Calculated properties

SCAN+rVV10 run on Mg2CdO3 (Immm) finished: volume = 11 Å³ per atom
GGA-PBEsol run on AsO2 (C2/c) finished: volume = 10 Å³ per atom [expt.: AsO2 (Pnma): volume 13.63 Å³/atom (diffraction)]
r²SCAN run on PtZrO4 (I41md, no. 109) finished: volume = 12 Å³ per atom
r²SCAN run on chalcopyrite GaAgSe2 finished: volume = 25 Å³ per atom [expt.: volume 24.26 Å³/atom (diffraction)]
PBE0 run on CdTl4P4S (R3m) finished: volume = 27 Å³ per atom
r²SCAN run on Cu2CdSnSSe3 (Cm), +1% uniaxial strain along [010] finished: volume = 24 Å³ per atom
r²SCAN run on CsRbV2N4 (F-43m), -2% uniaxial strain along [110] finished: volume = 18 Å³ per atom
GGA-PBEsol run on HfW2C2 (Immm) finished: volume = 13 Å³ per atom
AM05 run on SnCuHf (P4/nmm, no. 129) finished: volume = 18 Å³ per atom
GGA-PBEsol run on Fe2CoNiPd4P4 (I-42m) finished: volume = 12 Å³ per atom
GGA-PBEsol run on AgLa2Y (P4mm) finished: volume = 29 Å³ per atom
MS2 run on InBN2 (P-4m2, no. 115), under uniaxial strain of +1.5% in the [001] direction finished: volume = 10 Å³ per atom
GGA-PBEsol run on Zn2Mg2S3Se (P3m1, no. 156) finished: volume = 22 Å³ per atom
HSE06+D3(BJ) run on MoW3S3Se5 (P3m1, no. 156), pressurized to 3 GPa finished: volume = 17 Å³ per atom
GGA-PBEsol run on LaSF (P-6m2) finished: volume = 19 Å³ per atom [expt.: LaSF (P4/nmm): volume 18.96 Å³/atom (diffraction)]
DFT-LDA run on Ti2HfSb (P4/mmm) finished: volume = 18 Å³ per atom
HSE run on Mg2KGaS4 (I-42m) finished: volume = 23 Å³ per atom
PET-OMAD-S (machine-learned potential) run on GaMoTi2 (P4/mmm, no. 123) finished: volume = 15 Å³ per atom
SevenNet-l3i5 (machine-learned potential) run on BaSrCu2Sb2 (Imm2) finished: volume = 28 Å³ per atom
MACE-MPA-0 (machine-learned potential) run on Sn3InLu2O6 (C2/m, no. 12) finished: volume = 17 Å³ per atom
r²SCAN run on Al2CuAgO4 (P-6m2, no. 187), (0001) plane strained biaxially by -0.5% finished: volume = 10 Å³ per atom
HSE run on Al4GaInPd4 (C2/m, no. 12), pressurized to 3 GPa finished: volume = 16 Å³ per atom
GGA-PBEsol run on MnCa2O3 (Immm, no. 71) finished: volume = 12 Å³ per atom
r2SCAN+rVV10 run on Mo3S5Se (R3, no. 146) finished: volume = 19 Å³ per atom
rev-vdW-DF2 run on RuPSe (P21/c, no. 14), pressurized to 12 GPa finished: volume = 16 Å³ per atom
MACE-MPA-0 (machine-learned potential) run on Zr8AgAuIn2 (C2/m) finished: volume = 22 Å³ per atom
SG4 run on Cd2SrRb2S4 (C2/m, no. 12) finished: volume = 28 Å³ per atom
r²SCAN run on SnCsFBr2 (P21/m, no. 11) finished: volume = 32 Å³ per atom
GGA-PBEsol run on Ga3AsP2 (Cmc21, no. 36) finished: volume = 21 Å³ per atom
r2SCAN+D3(BJ) run on CsMgRbF4 (I4mm, no. 107) finished: volume = 17 Å³ per atom
GGA-PBEsol run on InPdRuLi (F-43m, no. 216) finished: volume = 15 Å³ per atom
MACE-MPA-0 (machine-learned potential) run on CsZnAs (P-6m2) finished: volume = 32 Å³ per atom